Relaxed structures from a DFT study of Co on Ta's site in LiTaO3 (R3c)

They can include metastable forms and reference structures, such as a clean host or a free molecule. Learned potentials proposed many of the starting structures, and made any amorphous part.

A periodic cell (CoLi16O48Ta15, net moment 6 μB), relaxed in HSE06 with forces of up to 0.11 eV/Å left:
80
Lattice="5.1374 -8.8982 0 -5.1374 -8.8982 0 -5.1374 -2.9661 -9.201" pbc="T T T"
Li -2.574 -16.306 -9.192
Li -5.133 -11.853 -9.168
Li -2.576 -7.452 -9.194
Li 0.013 -11.876 -9.065
Ta -5.154 -14.822 -8.491
Ta -7.738 -10.382 -8.462
Ta -5.111 -5.896 -8.462
Ta -2.529 -10.434 -8.439
O -4.465 -4.412 -7.57
O -4.198 -19.434 -7.528
O -4.104 -16.105 -7.525
O -6.76 -15.052 -7.507
O -1.609 -15.006 -7.48
O -4.514 -13.291 -7.536
O -6.702 -11.678 -7.508
O -1.533 -11.696 -7.475
O -4.192 -10.608 -7.504
O -1.913 -8.866 -7.522
O -7.063 -8.831 -7.523
O -4.114 -7.254 -7.523
Li -5.086 -17.747 -6.993
Li -2.6 -13.309 -6.96
Li -5.128 -8.913 -6.9
Li -2.61 -4.423 -6.861
Co 0.116 -11.871 -6.267
Ta -2.547 -16.316 -6.199
Ta -5.146 -11.867 -6.187
Ta -2.583 -7.447 -6.2
O -3.591 -17.608 -5.233
O -3.136 -14.753 -5.219
O -6.151 -13.173 -5.224
O -0.897 -13.217 -5.15
O -3.504 -12.109 -5.221
O -5.769 -10.339 -5.217
O -3.583 -8.737 -5.225
O -0.923 -7.716 -5.235
O -6.064 -7.635 -5.214
O -3.165 -5.924 -5.21
O -3.536 -3.21 -5.239
O -0.689 -10.438 -5.149
Li -2.627 -10.423 -4.576
Li 2.501 -10.413 -4.628
Li -0.068 -5.914 -4.551
Li -5.073 -5.991 -4.545
Ta -5.157 -8.906 -3.882
Ta -2.598 -4.436 -3.904
Ta -2.641 -13.363 -3.841
Ta 0.032 -8.825 -3.837
O -1.9 -11.806 -2.99
O -1.636 -18.001 -2.908
O -1.598 -14.64 -2.875
O 0.919 -13.573 -2.923
O -4.233 -13.531 -2.887
O -4.116 -10.204 -2.932
O 1.002 -10.197 -2.936
O -1.609 -9.091 -2.903
O -4.521 -7.362 -2.937
O 0.658 -7.329 -2.912
O -1.55 -5.739 -2.934
O -1.952 -2.912 -2.937
Li 0.008 -11.864 -2.287
Li -2.566 -7.386 -2.283
Li 2.573 -7.396 -2.194
Li -0.025 -2.949 -2.247
Ta -0.006 -14.843 -1.578
Ta -2.569 -10.372 -1.591
Ta 2.573 -10.388 -1.586
Ta -0.023 -5.918 -1.519
O -1.001 -16.149 -0.611
O -0.622 -13.308 -0.613
O -3.563 -11.7 -0.648
O 1.561 -11.686 -0.629
O -0.932 -10.603 -0.629
O -3.187 -8.861 -0.621
O 1.952 -8.86 -0.611
O -1.009 -7.247 -0.621
O 1.622 -6.16 -0.601
O -3.499 -6.149 -0.628
O -0.653 -4.4 -0.603
O -0.931 -1.71 -0.629

A periodic cell (CoLi16O48Ta15, charge -1, net moment 5 μB), relaxed in HSE06 with forces of up to 0.13 eV/Å left:
80
Lattice="5.1374 -8.8982 0 -5.1374 -8.8982 0 -5.1374 -2.9661 -9.201" pbc="T T T"
Li -5.15 -11.815 -9.199
Li -7.699 -7.422 -9.174
Li 0.02 -11.855 -8.97
Ta -5.139 -14.81 -8.482
Ta -7.731 -10.384 -8.466
Ta -2.54 -10.435 -8.451
Ta -5.129 -5.904 -8.455
O -4.188 -19.481 -7.522
O -4.128 -16.139 -7.534
O -1.636 -15.06 -7.503
O -6.761 -15.049 -7.506
O -4.492 -13.306 -7.518
O -6.69 -11.691 -7.529
O -1.535 -11.673 -7.496
O -4.203 -10.602 -7.514
O -7.072 -8.85 -7.516
O -1.92 -8.862 -7.525
O -4.124 -7.259 -7.519
O -4.499 -4.44 -7.523
Li -5.097 -17.796 -7.074
Li -5.145 -8.911 -6.908
Li -2.618 -4.418 -6.882
Li -2.421 -13.306 -6.818
Ta -2.589 -16.314 -6.183
Ta -5.14 -11.87 -6.185
Co 0.066 -11.909 -6.168
Ta -2.573 -7.441 -6.198
O -3.605 -17.654 -5.237
O -3.233 -14.819 -5.205
O -6.152 -13.172 -5.23
O -1.063 -13.226 -5.217
O -3.53 -12.081 -5.198
O -5.774 -10.337 -5.221
O -3.591 -8.732 -5.229
O -0.939 -7.727 -5.223
O -6.09 -7.633 -5.207
O -3.181 -5.919 -5.218
O -3.521 -3.201 -5.218
O -0.702 -10.474 -5.127
Li -5.134 -5.891 -4.661
Li -2.652 -10.402 -4.561
Li 2.509 -10.42 -4.643
Li 0.015 -5.83 -4.496
Ta -2.487 -13.348 -3.931
Ta -5.155 -8.888 -3.881
Ta -2.597 -4.434 -3.91
Ta 0.032 -8.838 -3.838
O -1.636 -18.003 -2.905
O -1.563 -14.666 -2.888
O -4.197 -13.585 -2.93
O 0.931 -13.57 -2.915
O -1.924 -11.803 -2.931
O -4.122 -10.203 -2.934
O 1.001 -10.213 -2.928
O -1.611 -9.104 -2.901
O -4.501 -7.379 -2.919
O 0.665 -7.371 -2.896
O -1.549 -5.742 -2.948
O -1.938 -2.917 -2.926
Li -5.109 -11.896 -2.318
Li 0.011 -11.867 -2.29
Li -2.517 -7.381 -2.237
Li 2.574 -7.386 -2.199
Ta 0 -14.845 -1.583
Ta -2.579 -10.378 -1.584
Ta 2.587 -10.393 -1.585
Ta 0.012 -5.878 -1.571
O -0.998 -16.141 -0.605
O -0.619 -13.308 -0.616
O -3.573 -11.694 -0.626
O 1.56 -11.686 -0.627
O -0.939 -10.597 -0.609
O -3.195 -8.86 -0.622
O 1.946 -8.858 -0.62
O -1.013 -7.222 -0.648
O 1.634 -6.154 -0.61
O -3.5 -6.142 -0.618
O -0.644 -4.391 -0.621
O -0.941 -1.699 -0.602
Li 2.571 -4.483 -0.006
